First-principles data

ordered Hg₀.₂₅Cd₀.₇₅Te (space group I4̄2m) by r2SCAN → density 6.158 g/cm³, mean distance to the nearest neighbour 2.840 Å, lattice constant a 6.562 Å, lattice constant c 13.13 Å, mean distance from the Hg site to its 4 nearest neighbours 2.849 Å
SrPbAlTaO6 (space group F-43m) by SevenNet-l3i5 (machine-learned potential) → volume 12.3 Å³ per atom
HfAgZn4 (space group P4/mmm) by PET-MAD-S 1.6 (machine-learned potential) → elastic constant C44 67.67 GPa, Poisson's ratio (Hill average) 0.330, longitudinal speed of sound in a polycrystal 3.866 km/s, transverse speed of sound in a polycrystal 1.946 km/s, elastic Debye temperature 259.5 K
MgLaGe₂ (magnesium lanthanum germanide) (space group P4/mmm) by optPBE-vdW → calculated band gap 0.00 eV
CsCuSe (cesium copper selenide) (space group Cmcm) by HSE06 → lowest optical phonon at the zone centre (negative if imaginary) 23.15 cm⁻¹
Ca₂AlNbO₆ (calcium aluminum niobium oxide) (space group Fm3̄m) by TM → electron effective mass 0.84 electron masses
WRuCo₂ intermetallic (space group P4/mmm) by r2SCAN → formation energy 0.10 eV per atom
Al₂In₂P₃As (space group R3m), (0001) in-plane biaxial strain of -1.5% by r²SCAN+D3(BJ) → calculated band gap 1.00 eV
YZrSb (space group P4/nmm) by HSE06 → formation energy -0.98 eV per atom
Li₂Ga intermetallic (space group Cmcm) by PBEsol → lowest optical phonon at the zone centre (negative if imaginary) 70.21 cm⁻¹
Ta₂Zr₂VN₅ (tantalum zirconium vanadium nitride) (space group P6̄m2), using the Ta₂Nb₂VN₅ cell parameters by LDA → density of states within about 0.2 eV of the Fermi level 0.377 states/eV per atom
Pt, +3% strain applied along the [111] axis by r2SCAN (remark: doubtful) → resistivity from phonons at 300 K (along c) 14.93 μΩ cm, electron-phonon coupling constant λ 0.875; vs measured: unstrained Pt (Fm-3m): resistivity 10.5 μΩ cm (polycrystal, 293 K, handbook value), electron–phonon coupling constant 0.6 (empirical, from tunnelling, Tc and specific heat)
Zr3TiSi4 (space group Pm) by PBEsol → density of states within about 0.2 eV of the Fermi level 0.278 states/eV per atom, shear modulus (Hill average) 99.20 GPa, Young's modulus (Hill average) 244.4 GPa, Poisson's ratio (Hill average) 0.232, longitudinal speed of sound in a polycrystal 7.245 km/s, transverse speed of sound in a polycrystal 4.281 km/s
W₂CuPd₃ intermetallic (space group Pmm2), using the W₂PtPd₃ cell parameters by HISS → calculated band gap 0.00 eV
Ti2CuAl9 (space group P-3m1) by PET-OMat-S (machine-learned potential) → volume 15.7 Å³ per atom
Zr₂HfSSe₅ (space group P3m1) by r²SCAN+D3(BJ) → calculated smallest direct gap 1.391 eV
AuBPAs (space group Pmm2) by PET-OMat-S (machine-learned potential) → lowest optical phonon at the zone centre (negative if imaginary) 102.0 cm⁻¹
Al₂PAsO₈ (space group Cmmm) by SevenNet-l3i5 (machine-learned potential) → lowest optical phonon at the zone centre (negative if imaginary) 186.4 cm⁻¹
MgZnSi (space group F-43m), on the lattice of MgZnGa by AM05 → lowest optical phonon at the zone centre (negative if imaginary) 215.5 cm⁻¹
Sc₂O₃ (scandium oxide) (space group P4̄2₁c) by PBEsol → static dielectric constant 11.8; vs measured: Sc2O3 (Ia-3): static permittivity 14
TaNbNi4Al6 (space group I4/mmm) by r2SCAN (remark: without LO-TO splitting) → highest zone-center phonon 368 cm⁻¹
TiAl3-type InPd₃ by HSE06 → volume 16.0 Å³ per atom
MgAg2SiTe4 (space group I-42m) by SCAN (remark: doubtful: it includes the strain energy of another functional's geometry) → formation energy -0.28 eV per atom
ZnCrF₆ (zinc chromium fluoride) (space group R3̄), +2.4% strain applied along the [0001] axis by HSE06 → lowest optical phonon at the zone centre (negative if imaginary) 94.21 cm⁻¹
Be₄Se₃O (space group P4̄3m) by PET-OMat-S (machine-learned potential) → volume 14.3 Å³ per atom
PtTi₂S₂Se₄ (space group P3m1), using the Sn₂PtS₂Se₄ cell parameters by GAM → density of states within about 0.2 eV of the Fermi level 0.542 states/eV per atom
Pt2Ge2TeS (space group P21), at 10 GPa by PET-OMAD-S (machine-learned potential) (remark: without LO-TO splitting) → highest zone-center phonon 322 cm⁻¹
KNaZn₂Sb₂ (potassium sodium zinc antimonide) (space group P3̄m1) by PBE0-1/3 → calculated band gap 2.62 eV
černýite (SnCdCu₂S₄), +1.2% strain applied along the [001] axis by r2SCAN → lattice constant a 5.557 Å, lattice constant c 11.01 Å, density 4.752 g/cm³, mean distance to the nearest neighbour 2.358 Å, shortest distance from Cu to its first shell of neighbours 2.313 Å, longest distance from Cu to its first shell of neighbours 2.313 Å; vs measured: unstrained SnCdCu2S4 (stannite, I-42m): density 4.778 g/cm³ (300 K, X-ray); unstrained SnCdCu2S4 (tetragonal, I-42m): a = 5.586 Å
Ca₂Ga₂O₅ (calcium gallium oxide) (space group Fmmm) by r2SCAN (remark: doubtful) → hole mass (harmonic mean over directions) 1.449 m_e
Ga₃In₃P₄As₂ (space group P3m1) by PET-MAD-S 1.6+D3(BJ) (machine-learned potential) → volume 23.4 Å³ per atom
Hf₃Se₄Te₂ (space group P3̄m1) by rVV10 → bulk modulus 32 GPa